We ran LAK on NbZrCN [R3m, #160] (at 5 GPa) and found that its electronic density of states near the Fermi level (within about 0.2 eV) is 0.315 states/eV per atom and its mean Fermi velocity ⟨v$_{F}$⟩ is 6.878 10⁵ m/s.
When TiW$_{3}$C$_{2}$ [P6$_{3}$/mmc, #194] is calculated with GGA-PBEsol, the electronic density of states near the Fermi level (within about 0.4 eV) is 0.780 states/eV per atom.
When Cr$_{3}$Ge [Pm-3n, #223] (-1% uniaxial deformation along [110]) is calculated with GGA-PBE, the electronic density of states near the Fermi level (within about 0.2 eV) is 0.780 states/eV per atom, the elastic strain energy is 1.253 meV atom⁻¹ and the uniaxial tensile stress (negative in compression) is -3.334 GPa.
We ran GGA-PBE on BaCaTi$_{2}$O$_{6}$ [P4mm, #99] and found that its cell volume per atom is 13.0 Å3/atom.
When CrW$_{2}$CN$_{2}$ [Amm2, #38] is calculated with PET-OMat-S (machine-learned potential), the E$_{form}$ is -0.25 eV atom⁻¹.
When BiIn$_{2}$GaO$_{6}$ [R3, #146] is calculated with MACE-MPA-0+D3(BJ) (machine-learned potential), the E$_{form}$ is -1.73 eV atom⁻¹.
When MoV4C5 [R-3m] (at 8 GPa) is calculated with GFN1-xTB (tight binding), the cell volume per atom is 8.7 Å3/atom.
When AlCu [P4/mmm] is calculated with MACE-MPA-0 (machine-learned potential), the cell volume per atom is 13.4 Å3/atom. Measurements on AlCu (C2/m) find a volume of 14.03 Å³/atom (diffraction).
We ran GGA-PBEsol on YAlO3 [R-3c] (+1.5% uniaxial strain along [0001], other dimensions held) (remark: without LO-TO splitting) and found that its highest-frequency Γ mode without LO–TO splitting is 748 1/cm.
We ran LDA on IrCo [P6$_{3}$/mmc, #194] (biaxially strained by +2.4% in the (0001) plane) (remark: not the ground state) and found that its electronic density of states near the Fermi level (within about 0.2 eV) is 1.516 states/eV per atom, its mean Fermi velocity ⟨v$_{F}$⟩ is 2.986 10⁵ m/s, its spin polarisation of the electronic states near the Fermi level is -7.16 % and its largest local magnetic moment (spin contribution) is 1.421 Bohr magnetons.
We ran PBE+U on GaCrO$_{3}$ [R3c, #161] (at the lattice parameters of InCrO$_{3}$) and found that its largest local magnetic moment (spin contribution) is 3.068 Bohr magnetons.
When ordered Sn$_{0.125}$Si$_{0.875}$ [Amm2, #38] is calculated with r²SCAN (remark: without LO-TO splitting), the highest-frequency Γ mode without LO–TO splitting is 495 1/cm.
When a sheet of GeSSe (-1.2% uniaxial strain in its plane, at right angles to a shortest lattice vector) is calculated with LDA, the calculated E$_{g}$ is 0.00 eV.
We ran GGA-PBE on ordered Zr$_{0.75}$Hf$_{0.25}$O$_{2}$ [Amm2, #38] and found that its calculated minimum direct energy gap is 4.251 eV.
We ran LAK on GaB4P5 [Cm] (-1.2% biaxial strain in the (001) plane) and found that its effective mass of electrons is 0.33 m_e.
When Na$_{2}$CoNiO$_{4}$ [P-3m1, #164] is calculated with GGA-PBE, the magnetic moment is 0.13 μ_B/atom.
We ran GGA-PBEsol on RuCo [P3m1, #156] (biaxially strained by +1% in the (0001) plane) and found that its lattice constant a is 2.640 Å, its lattice parameter c is 16.03 Å, its theoretical density is 10.98 g cm⁻³, its average distance from each atom to its closest neighbor is 2.496 Å, its shortest Co–X distance (X in the first shell) is 2.423 Å and its first-shell Co bond distance (max.) is 2.640 Å.
When FePt$_{2}$Cu [Pmmm, #47] (+2% uniaxial deformation along [010]) is calculated with GGA-PBEsol, the cell volume per atom is 13.6 Å3/atom.
When ordered In$_{0.75}$Ga$_{0.25}$P [Amm2, #38] (applied [100]–[010] shear of +3.38%) is calculated with GGA-PBEsol, the lowest zone-center optical phonon frequency (negative if imaginary) is 50.87 1/cm.
We ran r²SCAN on stishovite (SiO$_{2}$) (at 4 GPa) and found that its theoretical density is 4.320 g cm⁻³, its average distance from each atom to its closest neighbor is 1.757 Å and its d$_{min}$(Si–any atom) is 1.757 Å. When SiO2 (stishovite, P42/mnm) at ambient pressure is measured, the density is 4.287 g/cm³ (calculated from cell).
When ordered Hf$_{0.5}$Ti$_{0.5}$S$_{2}$ [P-3m1, #164] is calculated with SevenNet-l3i5+D3(BJ) (machine-learned potential), the B$_{0}$ is 44 GPa.
When a two-dimensional (2D) nanosheet of HfWS$_{2}$Se$_{2}$ is calculated with GGA-PBEsol (remark: doubtful), the work function φ is 5.60 eV.
When ordered Sn$_{0.5}$Ge$_{0.5}$Se$_{2}$ [C2/m, #12] (ordered, space group P-3m1) is calculated with PBE+D3(BJ), the energy relative to the ordered C2/m structure is 2.336 meV atom⁻¹.
When TiTaRuCu [F-43m] (at 2 GPa) is calculated with GGA-PBE, the lattice constant a is 6.223 Å, the theoretical density is 10.84 g cm⁻³, the average distance from each atom to its closest neighbor is 2.695 Å, the shortest Cu–X distance (X in the first shell) is 2.695 Å, the first-shell Cu bond distance (max.) is 2.695 Å and the change in cell volume is -1.012 %.